Calculated properties

formula; space group; system; expt.; theory; remark; result
Ti₄CoSe₈; C2/m; -; -; HISS; -; largest local spin magnetic moment μ_spin 1.959 μ_B
Co₃CuAl₄; P2/m; -; -; mBEEF; -; density of states within about 0.2 eV of the Fermi energy 0.477 states/eV per atom
niggliite (PtSn); -; -; density = 13.18 g/cm³ (niggliite, nickeline group), a = 4.103, c = 5.428 Å (NiAs type); r2SCAN; -; "ρ 12.84 g/cm^3; ⟨dNN⟩ 2.746 Å; unit-cell parameter a 4.136 Å; unit-cell edge length c 5.477 Å; ⟨dNN⟩ (Sn site, 6-fold coordination) 2.753 Å"
Ir₄MgZnHf₂; I4/mmm; -; -; PET-MAD-S 1.6 (machine-learned potential); -; V/N 15.7 Å³ per atom
ZnSiO3; R3c; -; -; vdW-DF; -; hole effective mass mh* harmonically averaged over directions 2.177 m_e
CuZn₂P₂O₈; P1̄; -2.4% (100) biaxial strain; -; HSE06; -; V/N 10.9 Å³ per atom
Li2KICl2; I-42m; -; -; PBEsol; -; electron effective mass 0.41 m_e
Y₂Ag₂Ga₃; C2/m; -; -; r2SCAN; -; Ga-site bond distance averaged over the first neighbor shell 2.671 Å
Ti₂Cr₂C₃; R3̄m; -; -; PET-OMat-S (machine-learned potential); doubtful: the cell is unstable against strain in DFT; "modulus of rigidity (Hill average) 41.60 GPa; Hill Young's modulus EH 115.3 GPa; elastic tensor component C11 256.9 GPa; elastic tensor component C12 92.83 GPa; elastic tensor component C13 139.6 GPa; elastic tensor component C33 259.9 GPa"
ZrGa2-type TiAl₂; -; at 6 gigapascals; TiAl2 (Cmmm) at ambient pressure: volume = 16.09 Å³/atom (diffraction); HSE06; -; V/N 15.0 Å³ per atom
Mg2HfZrN4; P2/m; -; -; PET-OMAD-S+D3(BJ) (machine-learned potential); -; "modulus of rigidity (Hill average) 142.4 GPa; Hill Young's modulus EH 341.1 GPa; ν (Hill average) 0.198; polycrystalline longitudinal sound velocity 7.283 km s⁻¹; polycrystalline transverse sound velocity 4.471 km s⁻¹; ΘD (elastic) 662.5 K"
Cu₂CdTiSe₄; Amm2; -; -; PBEsol; -; configurational energy (I4̄2m ordering taken as zero) 62.88 meV/atom
Cs₂CdSnTeSe₃; P2₁; -; -; r2SCANh; doubtful: it includes the strain energy of another functional's geometry; configurational energy (Cm ordering taken as zero) -2.362 meV/atom
Be₄Mg₂SeTe₅; Cm; -; -; PBEsol; -; V/N 24.5 Å³ per atom
TaNbRh6; P4/mmm; -1.5% biaxial strain in the (001) plane; -; PBEsol; -; calculated energy gap 0.00 eV
Mn₂CoSi; I4/mmm; -; -; LDA; -; formation energy per atom -0.36 eV/atom
TaMoN2; Pmm2; Pmm2 order with 33% unlike pairs; -; BEEF-vdW; doubtful: it includes the strain energy of another functional's geometry; energy measured from that of the Pmm2 ordering with an unlike-pair fraction of 17% 0.011 meV/atom
YNbS₄; I4₁/a; -; -; MACE-MPA-0+D3(BJ) (machine-learned potential); -; lowest zone-centre optic mode frequency (negative when imaginary) 37.25 1/cm
ScPt₃Ge; P4mm; -; -; PBEsol; -; V/N 17.8 Å³ per atom
Li₂CaAg₂As₂; R3̄m; -; -; PET-MAD-S 1.6 (machine-learned potential); -; "elastic tensor component C44 20.25 GPa; ν (Hill average) 0.264; polycrystalline longitudinal sound velocity 4.068 km s⁻¹; polycrystalline transverse sound velocity 2.305 km s⁻¹; ΘD (elastic) 287.0 K"
IrO2; Pa-3; at 5 GPa; IrO2 (P42/mnm) at ambient pressure: volume = 10.68 Å³/atom (diffraction); MS-PBEl; -; V/N 9.7 Å³ per atom
HfPd₂In; P4/mmm; +1.6% (001) biaxial strain; unstrained HfPd2In (Heusler, Fm-3m): band gap = 0 eV (a metal, no gap); HSEsol+SOC; -; calculated energy gap 0.00 eV
Sb4Ta2O11; P-1; -1.5% biaxial strain in the (001) plane; -; r2SCAN; -; V/N 14.4 Å³ per atom
Mn₂CrIr₂CuGa₂; P4̄m2; -; -; MACE-MPA-0 (machine-learned potential); -; "modulus of rigidity (Hill average) 60.24 GPa; Hill Young's modulus EH 161.6 GPa; elastic tensor component C11 287.6 GPa; elastic tensor component C12 65.61 GPa; elastic tensor component C13 153.8 GPa; elastic tensor component C33 200.6 GPa"